Crystal & Symmetry & Theory & Result & expt. \\
\hline
vanadium oxymonochloride & Pmmn, No. 59 & r²SCAN+rVV10 & maximum local magnetic moment 1.48 μ_B; μ_0M_s 0.00 T; magnetic energy difference ΔE = E$_{other}$ − E$_{FM}$ (lowest-energy other order) -19.2 meV per magnetic atom & ordered moment 1.3 μB (for V, 2 K, neutron powder diffraction) \\
Cs$_2$HgNiBr$_6$ & P$\bar{6}$m2, No. 187 & DFT (r2SCAN) & mass density 4.94 g/cc; energy relative to competing phases 19 meV/atom; cohesion energy 2.67 eV per atom & - \\
BaTeF$_8$ & I$\bar{4}$, No. 82 & hybrid DFT (HSE06) & calculated electronic band gap 5.26 eV & - \\
CsCuCl$_2$ & I4/mcm, No. 140 & DFT (r2SCAN) & net magnetic moment μ 0.00 Bohr magnetons per atom & - \\
BaSr$_2$Ag$_3$P$_3$ & P6$_3$/mmc, No. 194 & hybrid DFT (HSE06) & calculated minimum direct band gap 0.97 eV & - \\
rubidium germanium triiodide & Pnma, No. 62 & hybrid DFT (HSE06) & calculated electronic band gap 2.73 eV & - \\
germanous oxide & P4/nmm, No. 129 & hybrid DFT (HSE06) & net magnetic moment μ 0.00 Bohr magnetons per atom & - \\
Cs$_2$CaF$_4$ & I4/mmm, No. 139 & DFT (r2SCAN) & mass density 4.23 g/cc; energy relative to competing phases -2 meV/atom; cohesion energy 4.49 eV per atom & - \\
NaCaBi & Pnma & DFT (r2SCAN) & net magnetic moment μ 0.00 Bohr magnetons per atom & - \\
Cl2I2Th & I4_1md & r²SCAN+rVV10 & formation energy -1.91 eV per atom & - \\
Bi$_2$MnO$_6$ & P4$_2$/mnm, No. 136 & r²SCAN+U & mean atomic volume 13.0 Å³ per atom & - \\
NaCoGe$_2$O$_6$ & C2/c, No. 15 & r²SCAN+rVV10 & formation energy -1.74 eV per atom & - \\